Calculated properties

When ReOs (Pmma) (no spin) is calculated with r²SCAN, the volume is 14.3 A^3/atom.

We ran r2SCAN+rVV10 on NaLaS2 (I41/amd) and found that its volume is 25.1 A^3/atom.

We ran r2SCAN+rVV10 on Ge64O (Cm) (no spin) and found that its volume is 22.4 A^3/atom.

When orthorhombic Nb$_{3}$B$_{4}$ (Immm) is calculated with r2SCAN+rVV10, the volume is 10.4 A^3/atom. As measured, Nb3B4 (Immm) has a volume of 10.97 Å³/atom (diffraction).

When hexagonal CsDyS$_{2}$ (P6$_{3}$/mmc) is calculated with r2SCAN+rVV10, the volume is 28.4 A^3/atom.

When LiIn2PSe2 (I-4m2) is calculated with r2SCAN+rVV10, the volume is 25.6 A^3/atom.

When LiNi4Zn3 (Pmmm) is calculated with r²SCAN, the volume is 11.3 A^3/atom.

When trigonal Sc$_{3}$Fe$_{8}$Al (P3m1) is calculated with r²SCAN, the volume is 14.2 A^3/atom.

When tetragonal UMn$_{2}$Si$_{2}$ (I4/mmm) is calculated with r²SCAN, the volume is 16.6 A^3/atom. Experimentally, UMn2Si2 (I4/mmm) has a volume of 15.75 Å³/atom (diffraction).

When orthorhombic BaHgS$_{2}$ (Pmc2$_{1}$) is calculated with r2SCAN+rVV10, the volume is 27.8 A^3/atom. In experiments on it, the volume is 27.86 Å³/atom (296 K, diffraction).

When orthorhombic Cu$_{2}$MgSiSe$_{4}$ (Pmn2$_{1}$) is calculated with r²SCAN, the volume is 21.9 A^3/atom. As measured, it has a volume of 21.98 Å³/atom (293 K, diffraction).

When monoclinic dilithium carbonate is calculated with r²SCAN, the volume is 9.7 A^3/atom. Measurements on Li2CO3 (C2/c) find a volume of 9.88 Å³/atom (diffraction).

When triclinic Sc$_{30}$Ti$_{6}$N$_{36}$F (P1) (no spin) is calculated with r²SCAN, the volume is 11.0 A^3/atom.

When monoclinic Lu$_{6}$In$_{5}$AlO$_{18}$ (Cm) is calculated with r2SCANh, the volume is 13.0 A^3/atom.

When monoclinic Pb$_{7}$BeTi$_{8}$O$_{24}$ (Pm) is calculated with B3LYP, the volume is 14.4 A^3/atom.

When trigonal CaLa$_{2}$Te$_{3}$ (P$\bar{3}$m1) is calculated with r2SCAN+rVV10, the volume is 33.2 A^3/atom.